DFT results

Crystal; Symmetry; Case; Method; Remark; Result; measured
wurtzite AlN; -; -; DFT-PBE; without LO-TO splitting; highest phonon wavenumber at q = 0 (without LO–TO splitting) 706 cm⁻¹; AlN (F-43m): highest zone-centre phonon = 646 cm⁻¹ (film, infrared spectroscopic ellipsometry)
Cu2GeV; No. 123; using the VZn2Ge cell parameters; DFT-PBE; -; computed bandgap 0.00 eV; -
Hf2Ti3N5; Immm; +1.6% biaxial strain in the (001) plane, other dimensions held; DFT (r2SCAN); -; "mean nearest-neighbor separation 2.171 Å; shortest bond length from Hf to its first coordination sphere 2.187 Å; maximum distance from Hf to its first-shell neighbors 2.262 Å"; -
HfZrTi2O8; Cm; -; DFT-PBEsol; doubtful: this method may have relaxed the cell to another structure than the given one; electron effective mass m* 0.86 m₀; -
OTaTe; No. 65; -; DFT (r2SCAN); -; cell volume per atom 18.6 Å³ per atom; -
BaHfO6SrTa; No. 216; -; MACE-MPA-0 (machine-learned potential); -; "vL (polycrystal) 5.652 km/s; transverse elastic wave velocity in the polycrystal 3.069 km/s; Debye temperature from elastic wave velocities 421.4 K"; -
Al3As2Sb; No. 156; using the Ga3As2Sb cell parameters; MACE-MPA-0 (machine-learned potential); -; "polycrystalline shear modulus in the Voigt-Reuss-Hill approximation 28.45 GPa; Young's modulus E in the Hill approximation 73.61 GPa; single-crystal elastic constant C11 101.8 GPa; single-crystal elastic constant C12 38.19 GPa; single-crystal elastic constant C13 35.23 GPa; single-crystal elastic constant C33 114.6 GPa"; -
TiCrN; P3m1; -; DFT-PBEsol; -; bulk modulus B0 230 GPa; -
Cl6CrV; -; sheet; DFT-PBEsol; -; maximum spin magnetic moment on a single atom 2.855 μB; -
beta-quartz GeO2; -; -; SevenNet-l3i5 (machine-learned potential); -; ΔE (vs. Ima2 phase) 39.25 meV/atom; -
CdSeTeZn; No. 156; ε_[11-20] = +1.6%, uniaxial; Stillinger-Weber (force field); -; "elastic strain energy 1.329 meV/atom; uniaxial stress (tension positive) 0.970 GPa"; -
Sn4SSe3; Pm; at 2 GPa; rev-vdW-DF2; -; cell volume per atom 25.2 Å³ per atom; -
α-OSn; No. 129; -; DFT (r2SCAN); doubtful: it includes the strain energy of another functional's geometry; heat of formation -1.35 eV per atom; formation enthalpy = -285.8 kJ/mol (romarchite)
CdHgSTe; No. 25; +0.5% (001) biaxial strain; DFT-PBE; -; "cell parameter a 4.487 Å; unit-cell parameter b 4.498 Å; lattice constant c 12.40 Å; ρ 6.271 g/cc; mean nearest-neighbor separation 2.704 Å; shortest bond length from S to its first coordination sphere 2.605 Å"; -
HgSe; No. 154; -; DFT-PBE; doubtful; "⟨ε∞⟩ 8.918; long-wavelength index of refraction (isotropic average) 2.986"; "HgSe (F-43m): refractive index = 3.46 (at 589 nm); HgSe (zincblende, F-43m): electronic permittivity = 15.9"
AgCu2La2; No. 127; -; LDA (VWN); -; computed bandgap 0.00 eV; -
GeN4Si2; No. 160; at 4 gigapascals; DFT (LDA); -; hole effective mass mh* harmonically averaged over directions 0.866 m₀; -
GaN3ScY; No. 107; -; revTPSS; -; computed smallest direct gap 0.676 eV; -
Sn2GeSi; R3m; -; DFT (r2SCAN); -; heat of formation 0.08 eV per atom; -
Ti3NbSi8; C222; -; DFT-PBEsol; -; electronic density of states near the Fermi level (within about 0.4 eV) 0.286 states/eV per atom; -
Cr3Li4Mn3O12; No. 22; -; DFT (r2SCAN); -; maximum spin magnetic moment on a single atom 3.420 μB; -
RuFe2Ni; P4/mmm; at 10 GPa; DFT-PBE; -; "electronic density of states near the Fermi level (within about 0.2 eV) 1.220 states/eV per atom; spin polarisation in the vicinity of the Fermi level -13.08 %; maximum spin magnetic moment on a single atom 2.277 μB"; -
NiAs-type SeTi; No. 194; -; PET-OMat-S (machine-learned potential); without LO-TO splitting; highest phonon wavenumber at q = 0 (without LO–TO splitting) 259 cm⁻¹; -
InLiO; No. 123; -; DFT-PBEsol; -; "ρ 5.772 g/cc; mean nearest-neighbor separation 2.149 Å; cell parameter a 2.983 Å; lattice constant c 4.454 Å; average of the 2 shortest interatomic distances from the Li site 2.109 Å"; -
CHfN2Nb2; No. 107; -; DFT-PBE; -; ρ0λ along c 108.6 10⁻¹⁶ Ω m²; -
CdZnS2; P3m1; -; HSE06@PBE; -; computed bandgap 2.42 eV; -
Nb2S3Se; Pm; -; PBE+D3(BJ); -; heat of formation -1.10 eV per atom; -
LiLaPbP2; Pmmm; -; DFT (r2SCAN); -; electronic density of states near the Fermi level (within about 0.2 eV) 0.262 states/eV per atom; -
Be3ZnO4; Amm2; +1.5% uniaxial strain along [010]; MACE-MPA-0 (machine-learned potential); -; "elastic strain energy 1.305 meV/atom; uniaxial stress (tension positive) 3.239 GPa"; -
Li8GeO6; P63cm; +1% uniaxial strain along [1-100], other dimensions held; HSE06@PBE; -; computed bandgap 5.38 eV; -
hexagonal-diamond Ge; P63/mmc; -; PET-MAD-S 1.6 (machine-learned potential); -; lowest zone-center optical phonon frequency (negative if imaginary) 61.03 cm⁻¹; -
In4P3Sb; No. 215; -; r2SCAN+D3(BJ)-ATM; -; "single-crystal elastic constant C44 39.89 GPa; νH 0.291; empirical-model Hv 4.572 GPa; vL (polycrystal) 4.504 km/s; transverse elastic wave velocity in the polycrystal 2.445 km/s; Debye temperature from elastic wave velocities 268.7 K"; -